At the PET-OMAD-S (machine-learned potential) level, the (11-20) facet of VWHfC3 [P3m1] (7.8 Å film) shows a surface energy γ of 3.1 J/m².

At the PBE level, InP shows a V/N of 26 Å^3/atom. Experimentally, it has a volume of 25.41 Å³/atom (diffraction).

According to PET-OMAD-S (machine-learned potential), the (0 0 1) facet of rutile WO2 [P4_2/mnm] (6.8 Å film) has a surface energy γ of 1.8 J/m².

According to PET-OMat-S (machine-learned potential), the (0 1 0) facet of BiAgO2 [C2/m] (3.5 Å film) has a surface energy γ of 0.2 J/m².